r²SCAN+D3(BJ) predicts that a free-standing 2D crystal of Hf4PtS10 (C2/m, no. 12) (layer number N = 1) has an E_f of -1.51 eV atom⁻¹.

vdW-DF2 predicts that La2NiAg (P21/m, no. 11) has an electronic density of states near the Fermi level (within about 0.4 eV) of 0.939 states/eV per atom.

HSE06 gives a (001)-oriented surface of Cs4RuO4 (I4/m, no. 87) (t_film = 11.8 Å) (remark: not the ground state) a valence band maximum below the vacuum level of 2.85 eV.

HSE06 gives a (001)-oriented surface of LuAP (LuAlO3) (t_film = 7.6 Å) a valence band maximum below the vacuum level of 7.16 eV.

PBEsol gives W at the Ta position (next to 6 Al and 6 Ta) in Ta2Al (I41/amd, no. 141) (1 in every 16 substituted) a substitutional energy of 0.60 eV.

r²SCAN predicts that a (010)-oriented surface of Sc5ZrSb6 (C2/m, no. 12) (t_film = 18.4 Å) has a mean nearest-neighbour distance of 2.898 Å, a height difference between the highest and lowest nuclei in the film of 16.94 Å and a shortest interatomic contact of 2.799 Å.

PBEsol gives P at the Ge position (site 2 of 8) in Ge2Si (P1, no. 1) (1 in every 16 substituted) a calculated gap between the highest occupied and lowest unoccupied levels of 0.000 eV.

r²SCAN gives a neutral vacancy on the Sc sublattice in ScAu4Zn3 (P4/mmm, no. 123) (32-atom cell, μ_i = μ_i(pure element)) a formation energy E_f of 2.58 eV.

PBEsol+D3 predicts that a neutral vacancy on the Zn sublattice (site 5 of 6) in MgZn6O7 (R3m, no. 160) (42-atom host supercell) has a total magnetic moment per cell of 1.948 μB and a highest spin magnetic moment among all atomic sites of 0.383 μB.

r²SCAN predicts that a (11-20)-oriented surface of MgS2 (R-3m, no. 166) (t_film = 9.8 Å) has a mean nearest-neighbour distance of 2.227 Å, a height difference between the highest and lowest nuclei in the film of 7.938 Å and a shortest interatomic contact of 2.070 Å.

PBEsol predicts that a (100) film of BaPdInSn2 (about 10 Å thick (on the ordered crystal's own axes)) has an electronic density of states near the Fermi level (within about 0.2 eV) of 0.610 states/eV per atom.

r²SCAN+D3(BJ) predicts that a free-standing 2D crystal of Sb4S2SeTe3 (Cm, no. 8) (2-layer stack) has a calculated E_gap of 0.28 eV.

HSE06 predicts that As substituting for S (site 1 of 2) in Sc2S3 (Fddd) (1 in 24) has a calculated largest energy gap near the Fermi level of 1.064 eV and a calculated gap between the highest occupied and lowest unoccupied levels of 0.000 eV. In experiments on undoped Sc2S3 (Fddd), the band gap is 2.8 eV.

HSE06 gives Ca4NiS6 (R-3c, no. 167) an orientationally averaged effective hole mass (harmonic average) of 0.570 m0.

PBEsol predicts that a (001)-oriented surface of wolframite-type FeVO4 (P2/c, no. 13) (t_film = 4.8 Å) (remark: not the ground state) has an E_vac − E_CBM of 6.52 eV.

r²SCAN gives Mo substituting for Cr in CrPO5 (Cc) (1 in 4) a total magnetic moment per cell of 4 μB and a highest spin magnetic moment among all atomic sites of 1.606 μB.

PET-OMat-S (machine-learned potential) gives neutral antisite Ti on the Ir sublattice in Ti3Ir (Immm, no. 71) (36-atom cell, Ti-rich growth conditions) a formation energy E_f of 0.29 eV.

HSE06 gives a (10-10)-oriented film of Nb4V2C3 (approximately 9 Å in thickness, {11-20}-oriented in the parent hexagonal frame, hafnium in place of the outermost niobium) a vacuum work function of 3.06 eV.

PBEsol predicts that Ba5Sr2Au2 (P-3m1, no. 164) has an elastic tensor component C44 of 5.74 GPa, a ν_VRH of 0.315, a longitudinal wave speed c_L in a polycrystal of 2.027 km s⁻¹, a polycrystalline transverse sound velocity of 1.052 km s⁻¹ and an elastic-constant Debye temperature T_D of 96.00 K.

r²SCAN gives a (11-20)-oriented surface of ScIn3GaN5 (R3m, no. 160) (t_film = 5.2 Å) a valence band maximum below the vacuum level of 4.83 eV.

mBJ predicts that CsLiCdO2 (C2/m) (remark: doubtful) has an orientationally averaged effective hole mass (harmonic average) of 2.490 m0.

PBEsol predicts that a neutral Te-on-Sn antisite in MgCu2SnTe4 (P-42m) (32-atom cell, from the pure elements) has a formation energy E_f of 1.33 eV.

PET-OMat-S (machine-learned potential) gives ZrV3Mo2Ge4 (Amm2, no. 38) an E_f of -0.25 eV atom⁻¹.

PBEsol gives the (110) surface of Pt (I4/mmm) (16.6 Å film) a calculated E_gap of 0.00 eV. As measured, bulk Pt (Fm-3m) has a band gap of 0 eV (a metal, no gap).

r²SCAN gives a neutral vacancy on the Ca sublattice (5-fold site) in Ca2MnGe2 (C2/m, no. 12) (30-atom cell, μ_i = μ_i(pure element)) a formation energy E_f of 2.52 eV.

HSE03 predicts that a (111)-oriented film of CoPt3 (slab thickness of about 11 Å) has an electronic density of states near the Fermi level (within about 0.2 eV) of 0.598 states/eV per atom, an electron spin polarization in an energy window around E_F of -3.97 % and a highest spin magnetic moment among all atomic sites of 2.508 μB.

HSE06+D3(BJ) gives Bi at the Se position (next to 3 Ta) in HfTaS2Se2 (Cm, no. 8) (1 in every 12 substituted) an electronic density of states near the Fermi level (within about 0.4 eV) of 0.211 states/eV per atom.

HSE06 gives GaAl6As7 (R3, no. 146) a calculated largest energy gap near the Fermi level of 2.088 eV and a calculated gap between the highest occupied and lowest unoccupied levels of 2.088 eV.

HSE06 predicts that Mg4Te3S (Cm) has an elastic-constant Debye temperature T_D of 218.1 K.

PBEsol predicts that a (100)-oriented surface of Ti2NbC2N (I4mm, no. 107) (t_film = 9.2 Å) has a vacuum work function of 3.69 eV.

TM predicts that the (001) surface of TiCoGa2 (Cmcm) (9.2 Å film) has an electronic density of states near the Fermi level (within about 0.2 eV) of 0.458 states/eV per atom.

GAM predicts that AgAlSeS (I212121) (remark: doubtful: the cell is unstable against strain in DFT) has a bulk elastic modulus of 47 GPa.